Computed values

1T-SnSe₂ by rVV10 (remark: doubtful: the gap is so narrow that the bands may be crossed or inverted) -> calculated direct band gap 0.321 eV; vs lab value: smallest direct gap 1.62 eV (CdI2 type (C6), direct transition, optical absorption)
HfMoSn in I4/mmm by DFT (PBEsol) -> ΔE_f -0.18 eV per atom
Ga₆As₅Sb in Pmm2 by DFT (PBEsol) (remark: doubtful: the gap is so narrow that the bands may be crossed or inverted) -> calculated direct band gap 0.018 eV
HfMnFeP₂ in F222 by AM05 -> volume per atom 12.5 Å^3/atom
Hf₂ZrAlC₄ in Pmmm by r2SCAN meta-GGA -> elastic Debye temperature θ_D 557.8 K
BiSbV₂O₈ in P2 by DFT (PBEsol) -> relative permittivity ε_r (electronic contribution, averaged over directions) 4.821, long-wavelength refractive index n_∞ averaged over polarisation directions 2.196
La₃Y in Pm3̄m by PET-OMAD-S (machine-learned potential) -> volume per atom 33.2 Å^3/atom
Mg₂Zn₃SeTe₄ in R3m by DFT (PBEsol) -> hole effective mass m_h* harmonically averaged over directions 0.262 m₀, shear modulus (VRH average) 18.87 GPa, Young's modulus (Voigt–Reuss–Hill average) 49.81 GPa, C11 76.79 GPa, C12 33.07 GPa
Si3GeS8 in P1 by DFT-LDA (remark: doubtful: it includes the strain energy of another functional's geometry) -> ΔE_f -0.65 eV per atom
Na2AgNbO4 in I-42m by GAM -> electron band mass 0.69 m₀
hexagonal CaH₂, input structure in space group P63/mmc by PBEsol+D3 -> E − E(Pnma) 36.25 meV per atom
SiSe₂ in P6₃22 by r2SCAN meta-GGA -> volume per atom 34.0 Å^3/atom; vs lab value: SiSe2 (Ibam): volume 28.28 Å³/atom (diffraction)
Sc₄BS₃ in Cmmm by TM -> volume per atom 17.0 Å^3/atom
Rb₃AuI₄ in Cmmm by r2SCAN meta-GGA -> electron band mass 0.46 m₀
ZrTa in P4/nmm by DFT (PBEsol) -> bulk resistivity at room temperature 36.8 μΩ-cm
Hf6NiGa2 in P-62m by BEEF-vdW -> calculated bandgap 0.00 eV
KAgCu2Br4 in I222 by r2SCAN meta-GGA (remark: without LO-TO splitting) -> ω_max(Γ) 294 1/cm
Pb₂AlNbO₆ in P4/mmm by r²SCAN+rVV10 -> hole effective mass m_h* harmonically averaged over directions 0.479 m₀
Ba₃Ta₂O₈ in R3̄m by HSE06 hybrid DFT -> calculated direct band gap 6.112 eV
Sc₂AgGa₃ in Pmm2, P = 16 GPa by HSE06 hybrid DFT -> DOS near E_F (about ±0.2 eV) 0.389 states/eV per atom
CuAgSn2N2O2 in Pm by DFT (PBEsol) -> volume per atom 16.8 Å^3/atom
AuC₂N₃ in Cmcm by DFT-LDA (remark: doubtful: it relaxed to a cell whose proportions differ from the given one's by over 8%) -> electron band mass 0.20 m₀
RbN₃ in P4/mmm by DFT (PBEsol) -> volume per atom 19.2 Å^3/atom
NbCo2B2 in Fmmm by PET-OMat-S (machine-learned potential) -> volume per atom 9.7 Å^3/atom
SnPtTe4 in Imma by PET-MAD-S 1.6 (machine-learned potential) (remark: without LO-TO splitting) -> ω_max(Γ) 171 1/cm
TiPtSi in Pnma by DFT (PBEsol) (remark: without LO-TO splitting) -> ω_max(Γ) 452 1/cm
CaIn₂PbI₃Br₃ in P1 by DFT (PBEsol) -> low-frequency dielectric constant 15.2
SrPdH₆ in R3̄m, at the lattice parameters of SrNiH₆ by r2SCAN meta-GGA -> frequency of the lowest Γ-point optical mode (negative values denote imaginary frequencies) 112.1 1/cm, relative permittivity ε_r (electronic contribution, averaged over directions) 5.457, long-wavelength refractive index n_∞ averaged over polarisation directions 2.336, signed birefringence (n_ε − n_ω) 0.035
HfZr2S6 in P-31m by r²SCAN+rVV10 (remark: doubtful: it includes the strain energy of another functional's geometry) -> alloy formation enthalpy from the P3̄m1 parent compounds HfS₂ and ZrS₂ 0.668 meV per atom
MnSi₂ in P4/mmm by SCAN -> total magnetic moment per atom 0.28 μ_B/atom
Ta2TiSi3C6 in P3m1, +1.2% shear strain between [0001] and [11-20] by r²SCAN+SOC -> DOS near E_F (about ±0.4 eV) 0.285 states/eV per atom, strain energy E_s 0.311 meV per atom, shearing stress 0.690 GPa
ZrAl₂Ga in P4/mmm by HSE06 hybrid DFT -> DOS near E_F (about ±0.2 eV) 0.412 states/eV per atom, Fermi velocity averaged over the Fermi surface 7.656 10⁵ m/s